* SrMg2Bi2 (P-3m1), (11-20) surface, 9.7 Å film: DFT (PBE) electron affinity 3.37 eV
* hafnium diselenide (P63/mmc, no. 194), ultrathin sheet, 2L: DFT-LDA electron affinity 5.87 eV
* orpiment (As2S3) (P21/c), sheet, 2 layers: HSE06@PBE electron affinity 3.48 eV
* gamma-indium monoselenide, ultrathin sheet, 3L: r2SCAN+D3(BJ) electron affinity 4.50 eV [expt.: InSe (layered, R3m): electron affinity 4.45 eV (few layers)]
* 3R-molybdenum disulfide, ultrathin sheet, 5L: DFT-LDA (remark: doubtful) electron affinity 4.62 eV [expt.: MoS2 (P63/mmc): electron affinity 4 eV]
* diamond cubic Si (Fd-3m), (001) surface, 10.9 Å film, hydrogen-capped: DFT (PBEsol) electron affinity 3.90 eV
* GST124, ultrathin sheet: DFT (PBEsol) (remark: doubtful) electron affinity 4.72 eV
* SnGeO4(010) surface (Cmmm, no. 65), t_film = 6.6 Å: r2SCAN meta-GGA electron affinity 6.26 eV
* 4H-tin disulfide (P63mc, no. 186), ultrathin sheet, 2L: PBEsol+D3 electron affinity 5.61 eV [expt.: SnS2 (P-3m1): electron affinity 4.2 eV]
* Mg3SSe2 (P3m1), (11-20) surface, 4.2 Å film: DFT (PBE) electron affinity 3.26 eV
* tetragonal lithium indium oxide(001) surface, t_film = 4.8 Å: PBE+D3(BJ) electron affinity 4.65 eV
* wurtzite SiGe(10-10) surface, 13.6-Å-thick slab passivated with hydrogen: HSE06@PBE electron affinity 3.35 eV
* vacancy-ordered double perovskite cesium hexachlorostannate(110) surface (Fm-3m, no. 225), t_film = 11.0 Å: HSE06@PBE electron affinity 4.10 eV
* Cs4PdNiSb4(010) surface (C2/m, no. 12), t_film = 15.1 Å: DFT (PBE) (remark: doubtful: the cells may differ in a second way, such as a distortion that only some of them made, so their differences needn't come from the stated change) electron affinity 2.10 eV
* hafnium titanate(100) surface (P21, no. 4), t_film = 14.6 Å: PW91 electron affinity 5.03 eV
* Ga3PAs2(100) surface (Imm2, no. 44), t_film = 6.0 Å: r2SCAN+D3(BJ)-ATM electron affinity 4.76 eV
* BiSbSTe2 (R3m, no. 160), ultrathin sheet, 2L: PBE+D3(BJ) (remark: doubtful) electron affinity 3.97 eV
* phenacite-type germanium nitride(0001) surface, t_film = 7.8 Å: DFT (PBE) electron affinity 5.31 eV
* InN, (11-20) film, about 7 Å thick, with Ga for the outermost In: DFT (PBE) electron affinity 4.85 eV
* alpha-germanium telluride(11-20) surface (R3m, no. 160), t_film = 10.4 Å: HSEsol electron affinity 4.20 eV [expt.: GeTe (R3m): electron affinity 4.2 eV (2e+20 carriers per cm³, from Al-Al2O3-GeTe junction, tunnelling)]
* CaHfO2F2(11-20) surface (R3m, no. 160), t_film = 3.7 Å: HSE06@PBE electron affinity 1.28 eV
* rock salt strontium oxide(001) surface (Fm-3m, no. 225), t_film = 15.4 Å: PBE+D4 electron affinity 0.83 eV [expt.: SrO (Fm-3m): electron affinity 1 eV]
* hafnium oxide, thin (100)-oriented layer, roughly 10 Å in thickness, outermost O sites occupied by Se: LAK electron affinity 4.65 eV
* alpha-lead dioxide(100) surface, t_film = 10.1 Å: DFT (PBE) electron affinity 7.52 eV